Q: What does DFT-PBEsol give for Al₂PAs (R3m)?
A: The bulk modulus B is 76 GPa.

Q: What does SevenNet-l3i5 (machine-learned potential) give for MnCoNi₂ (C2/m) (remark: without LO-TO splitting)?
A: The ω_max(Γ) is 317 cm⁻¹.

Task: estimate the DFT-PBEsol result for PtGe₃Se₃Te (P4/mmm).
Answer: mean atomic volume 20.9 Å^3/atom

Q: What does LAK give for FeAl (Pm-3m)?
A: The net magnetization is 1.23 μB per atom.

Q: What does DFT-PBE give for GdAgPb (P6₃/mmc)?
A: The a-axis length is 4.929 angstrom, the cell parameter along the c axis is 7.286 angstrom, the crystal density is 10.23 g/cc and the average nearest-neighbor distance is 3.023 angstrom.

Task: estimate the DFT-PBEsol result for a sheet of BiInSb₄Te₉ (in-plane strain: +0.8%, biaxial).
Answer: hole effective mass mh* harmonically averaged over directions 0.396 m₀, E_strain 0.883 meV per atom and mean normal membrane stress (tension positive) 0.573 N/m

Task: estimate the rSCAN result for FePt₂Au (P4/mmm) (remark: not the ground state).
Answer: net magnetization 1.07 μB per atom

Task: estimate the DFT (LDA) result for PbGe₃ (P3m1) (cell parameters taken from SnGe₃).
Answer: DOS within ~0.2 eV of EF 0.100 states/eV per atom

Task: estimate the DFT (LDA) result for MgZnSi2O6 (R3).
Answer: hole effective mass mh* harmonically averaged over directions 2.137 m₀

Q: What does PBE+D3(BJ) give for CoVS2Se2 (P-6m2)?
A: The DOS within ~0.2 eV of EF is 0.558 states/eV per atom, the degree of spin polarisation around EF is -25.57 % and the maximum site-projected spin moment is 0.718 μ_B.

Q: What does PBE+U give for Na3Tl3FeO4 (P63mc)?
A: The mean atomic volume is 18.5 Å^3/atom.

Task: estimate the DFT (LDA) result for NiO (Fm-3m) (remark: not the ground state; doubtful).
Answer: mean atomic volume 8.3 Å^3/atom
In experiments on NiO (Fm-3m), the volume is 9.08 Å³/atom (diffraction).

Q: What does DFT-PBEsol give for Sr3P4 (Fdd2) (+3% uniaxial strain along [001])?
A: The a-axis length is 14.09 angstrom, the length of lattice vector b is 17.06 angstrom, the cell parameter along the c axis is 5.967 angstrom, the crystal density is 3.583 g/cc, the average nearest-neighbor distance is 2.577 angstrom and the shortest P nearest-neighbour distance is 2.236 angstrom.
When Sr3P4 (Fdd2) is measured, a = 14.3, b = 17.372, c = 5.839 Å (diffraction, on the paper's own axes).

Q: What does GFN1-xTB (tight binding) give for Sn2Ge3 (Cm)?
A: The Hill shear modulus is 25.93 GPa, the isotropic Young's modulus in the Voigt–Reuss–Hill (VRH) scheme is 68.92 GPa, the Poisson's ratio (Hill) is 0.329, the theoretical Vickers hardness (Hv, empirical model) is 3.915 GPa, the speed of sound (longitudinal, polycrystalline) is 4.291 km/s and the vt (polycrystal) is 2.166 km/s.

Task: estimate the DFT-HSE06 result for Pb3HfTi2O9 (Cmmm).
Answer: calculated electronic band gap 3.25 eV

Q: What does DFT-PBE give for rhombohedral LaAlO3 (R-3c) (+2.4% uniaxial strain along [1-100], other dimensions held)?
A: The E_strain is 6.599 meV per atom and the uniaxial tensile stress (negative in compression) is 7.757 GPa.

Q: What does DFT-PBE give for La₃Co₄In₄ (C2/m)?
A: The net magnetization is 0.00 μB per atom.

Task: estimate the DFT-HSE06 result for lonsdaleite (C).
Answer: calculated electronic band gap 4.35 eV
As measured, C (diamond, Fd-3m) has a band gap of 5.4 eV (0 K).

Q: What does HSE06@PBE give for B₂NP (P-6m2) (at 2 GPa)?
A: The calculated minimum direct band gap is 0.736 eV.

Q: What does DFT-r2SCAN give for laurite (RuS₂) (at 6 GPa)?
A: The calculated minimum direct band gap is 1.159 eV.
When RuS2 (Pa-3) at ambient pressure is measured, the smallest direct gap is 1.85 eV.

Task: estimate the HSE06@PBE result for laffittite (AgHgAsS₃) (under biaxial strain of +1% in the (001) plane, other dimensions fixed).
Answer: calculated minimum direct band gap 2.223 eV
Measurements on unstrained AgHgAsS3 (Cc) find a band gap of 1.9 eV (powder).

Task: estimate the DFT-PBE result for Pt₃Hg₃Ga₂ (Pm).
Answer: average first-shell bond length around the Ga site 2.579 angstrom

Q: What does vdW-DF-C09 give for YGe2TaO6 (Fm-3m) (remark: doubtful: it includes the strain energy of another functional's geometry)?
A: The formation energy from the elements is -2.17 eV per atom.

Q: What does PET-OMat-S (machine-learned potential) give for BaCrO3 (Pm-3m) (on the lattice of BaMoO3)?
A: The bulk modulus B is 57 GPa.

Q: What does DFT-PBE give for TcO₃ (Pm-3m)?
A: The bulk modulus B is 214 GPa.

Q: What does DFT-PBE give for LaYAl2O6 (R32) (-1% biaxial strain in the (0001) plane)?
A: The lowest optical phonon frequency at Γ (imaginary shown as negative) is -93.83 cm⁻¹, the mean high-frequency relative permittivity is 4.465, the long-wavelength refractive index n∞ averaged over polarisation directions is 2.113 and the optical anisotropy Δn (ne − no) is -0.032.

Task: estimate the DFT-PBEsol result for a sheet of Sn2PtS2Se4 (+3.2% biaxial strain in its plane) (remark: doubtful).
Answer: electron affinity 4.81 eV

Task: estimate the GLLB-SC result for Si₂GeO₆ (C222) (remark: doubtful).
Answer: hole effective mass mh* harmonically averaged over directions 3.245 m₀

Q: What does revTPSS give for WSe₃ (P4/ncc) (remark: doubtful: it includes the strain energy of another functional's geometry)?
A: The formation energy from the elements is -0.03 eV per atom.

Q: What does MS2 give for SiC (Cm)?
A: The calculated electronic band gap is 0.00 eV.
As measured, SiC (4H, P63mc) has a band gap of 3.3 eV (approximate).

Q: What does HSE06@PBE give for stishovite-type BeF₂?
A: The calculated minimum direct band gap is 11.53 eV.

Q: What does DFT-PBEsol give for YScInN₃ (Imm2)?
A: The static εr is 52.9.